Calculated properties

Calculations on Al5P3Se3 [Pmm2] with r²SCAN+rVV10 yield a theoretical band gap of 1.19 eV.

With HSE06, we obtain for AsF5 [P63/mmc] a theoretical band gap of 7.55 eV.

With r²SCAN, we obtain for Ta3Si2 [P4/mbm] a theoretical band gap of 0.00 eV.

Calculations on CrLaTeO6 [P-31c] with HSE06 yield a theoretical band gap of 4.61 eV.

With HSE06, we obtain for La3CaH8 [Pm-3m] a theoretical band gap of 0.00 eV.

Calculations on MgBa4Si2N6 [Fddd] with HSE06 yield a theoretical band gap of 2.57 eV.

With r²SCAN, we obtain for La2CaH8 [Immm] a theoretical band gap of 1.66 eV.

Experimentally, BaBi2O6 (P-31m) has a band gap of 1.93 eV (PbSb2O6 type). With an optimally tuned hybrid with spin-orbit coupling, we obtain for BaBi2O6 [P-31m] a theoretical band gap of 3.42 eV.

Experiment gives LiI (P63mc) an optical gap of 6.12 eV (film, exciton spectrum). With HSE06, we obtain for LiI [P63mc] a theoretical band gap of 5.48 eV.

With r²SCAN+rVV10, we obtain for InYSe3 [R3m] a theoretical band gap of 1.07 eV.

With r²SCAN, we obtain for ReTaTi4 [C2/m] a theoretical band gap of 0.00 eV.

Calculations on HgMgSi2As4 [I-4] with HSE06 yield a theoretical band gap of 1.49 eV.

Calculations on SrCaO2 [P4/mmm] with r²SCAN yield a theoretical band gap of 3.86 eV.

Calculations on NaInTe2 [I4/mcm] with QSGW yield a theoretical band gap of 1.97 eV.

Calculations on GdZnAlGe2 [P3m1] with GGA-PBEsol yield a theoretical band gap of 0.00 eV.

With r²SCAN, we obtain for Hf3Pb3SrTeO13 [R3m] (NM calculation) a theoretical band gap of 2.42 eV.

Calculations on ZrPtSn [F-43m] with HSE06 yield a theoretical band gap of 1.32 eV.

With r²SCAN+U, we obtain for VCrMgO4 [Imma] a theoretical band gap of 1.20 eV.

Calculations on alpha-ditin pyrophosphate with HSE06 yield a theoretical band gap of 4.47 eV.

Calculations on Mg2K3Cl7 [I4/mmm] with HSE06 yield a theoretical band gap of 6.11 eV.

Experiment gives FeAsS (P21/c) a band gap of 0.78 eV. With r²SCANh, we obtain for arsenopyrite (iron arsenide sulfide) a theoretical band gap of 1.38 eV.

Calculations on Co4Fe3Ge2 [P-3m1] with r²SCAN yield a theoretical band gap of 0.00 eV.

Calculations on CrCuTeO6 [Pnn2] with HSE06 yield a theoretical band gap of 0.97 eV.

In the lab, LaSb (Fm-3m) shows a band gap of 0 eV (NaCl type, a metal, no gap). With HSE06 with spin-orbit coupling, we obtain for NaCl-type lanthanum monoantimonide a theoretical band gap of 0.00 eV.